GW (G0W0@PBEsol) run on AlBN2 (P3m1), -4.5% (0001) biaxial strain finished: calculated band gap = 4.60 eV
GGA-PBE run on Ga5P2As2Sb (I-4m2) finished: calculated band gap = 0.15 eV
PBE0@PBE run on ordered In0.5Al0.5Sb (R3m), under 4 GPa pressure finished: calculated band gap = 1.89 eV
HSEsol run on rutile GeO2 (P42/mnm) finished: calculated band gap = 3.21 eV [observed: band gap 4.68 eV (rutile, 10 K, optical absorption)]
GGA-PBEsol run on thallium aluminum antimonide (TlAlSb2) (P-4m2), under +1.5% shear between [100] and [001] finished: calculated band gap = 0.00 eV
HSE03 run on ordered Zr0.25Ti0.75O2 (P2) finished: calculated band gap = 4.12 eV
HSE06@PBE run on sodium lithium tantalum oxide (NaLiTa2O6) (R3) finished: calculated band gap = 6.41 eV
GGA-PBE run on Mn2NiSSe2 (P3m1) finished: calculated band gap = 0.00 eV
HSE06+D3(BJ) run on tin zinc oxide (SnZnO2) (Pm), under 8 GPa pressure (remark: doubtful: the step to a band edge, which was taken from another method's bands, may not hold here) finished: calculated band gap = 0.00 eV
r²SCAN run on Zn2SiGeN4 (Pc) finished: calculated band gap = 3.17 eV
RPBE run on SnSi2O6 (C2), cell parameters taken from GeSi2O6 finished: calculated band gap = 3.45 eV
GW (G0W0@PBE) run on HfZrO4 (P21) finished: calculated band gap = 5.29 eV
GW (G0W0@PBE) run on sodium niobium oxide (NaNbO3) (Amm2) finished: calculated band gap = 3.42 eV [observed: NaNbO3 (orthorhombic perovskite, Pbcm): band gap 3.45 eV]
HSE06@PBE run on indium gallium aluminum antimonide (InGaAlSb3) (Imm2), ε_[001] = +0.5%, uniaxial finished: calculated band gap = 0.88 eV
HSE06 run on HgBi2TiO6 (P4mm) finished: calculated band gap = 2.97 eV
revTPSS run on Pb3HgSeTe3 (R3m) finished: calculated band gap = 0.66 eV